Task: estimate the SevenNet-0 (machine-learned potential) result for LuLaO₃ (P3m1) (-2.4% biaxial strain in the (0001) plane, other dimensions held).
Answer: lowest q = 0 optical phonon frequency ν_opt (minus sign if imaginary) 93.64 cm⁻¹

Q: What does GFN1-xTB (tight binding) give for ordered AlP₀.₅As₀.₂₅Sb₀.₂₅ (Pmm2) (-1% uniaxial strain along [010])?
A: The E_strained − E_unstrained is 0.637 meV per atom and the uniaxial stress (tension positive) is -0.922 GPa.

Task: estimate the PET-MAD-S 1.6 (machine-learned potential) result for hexagonal Ag₂O (+4.5% biaxial strain in the (0001) plane) (remark: without LO-TO splitting).
Answer: highest optical phonon frequency at Γ 303 cm⁻¹
In experiments on unstrained Ag2O (Pn-3m), the highest zone-centre phonon is 540 cm⁻¹ (powder, 300 K, far-infrared absorption).

Q: What does PBEsol give for half-Heusler CoTiSb (+1.2% uniaxial strain along [110])?
A: The E_strained − E_unstrained is 1.463 meV per atom and the uniaxial stress (tension positive) is 2.387 GPa.